First-principles data

Crystal  Symmetry  Case  expt.  Method  Remark  Mean atomic volume [Å³/atom]
rhombohedral PtAg  #166  under 7.5 GPa  -  r2SCAN meta-GGA  -  15.5
monoclinic FeCSi  #12  -  -  MACE-MPA-0 (machine-learned potential)  not the ground state; doubtful: it relaxed to a cell whose proportions differ from the given one's by over 8%  9.3
rhombohedral Ge7S3SeTe3  #160  -  -  DFT (PBEsol)  -  22.4
orthorhombic Ba2CuO3  #71  +3.6% (001) biaxial strain  -  r2SCAN meta-GGA  -  17.8
cubic RbCdCl3  Pm-3m  -  RbCdCl3 (Pnma): volume 26.90 Å³/atom (diffraction)  DFT (PBEsol)  -  27.8
monoclinic C4H4As8  #14  under 2 GPa  -  PET-OMAD-S+D3(BJ) (machine-learned potential)  -  15.0
orthorhombic Nb6Mo5Al  #71  -  -  PET-OMat-S (machine-learned potential)  -  17.0
orthorhombic Zr4CN  #65  -  -  MACE-MPA-0 (machine-learned potential)  -  16.6
Nb4GaS8  F-43m  at 4 GPa  Nb4GaS8 (F-43m) at ambient pressure: volume 19.15 Å³/atom (50 K, diffraction)  TM  -  18.3
monoclinic K2ZrTiO6  #8  -  -  r2SCAN meta-GGA  -  13.4
rhombohedral BaLi4Sb2  #166  -  -  DFT (PBEsol)  -  24.1
Li2BaAsP  I4mm  -  -  PET-MAD-S 1.6 (machine-learned potential)  -  20.9
hexagonal HfZr  #187  -  -  DFT (PBEsol)  -  22.0
SnGe4SeTe4  I4/mmm  -  -  PET-MAD-S 1.6 (machine-learned potential)  -  26.9
tetragonal Nb2Mn  #139  -  -  HSE06 hybrid DFT  -  15.5
Ag2CrSe2F  Pmmn  spins alternating (010) planes  -  DFT (PBEsol)  -  17.6
tetragonal MgCdZn2Te4  #119  -  -  DFT (PBEsol)  -  24.7
NaGaPH  P63mc  -  -  DFT (PBEsol)  -  16.9
Pt4Pd5  I4/mmm  at 4 GPa  -  DFT (PBEsol)  -  14.6
tetragonal K2CaI4  #139  -  -  MS-B86bl  -  51.9
orthorhombic Ba2HfZrF12  #21  +1.5% (100) biaxial strain  -  r2SCAN meta-GGA  -  15.2
CsSbF4  C2  -  CsSbF4 (Pbam): volume 20.03 Å³/atom (diffraction)  DFT (PBEsol)  -  21.6
Rb2CoF6  Fm-3m  -2.4% uniaxial strain along [001]  unstrained Rb2CoF6 (Fm-3m): volume 16.82 Å³/atom (diffraction)  r2SCAN meta-GGA  -  16.8
trigonal NaLiTiF6  #149  -  -  r2SCAN meta-GGA  -  11.3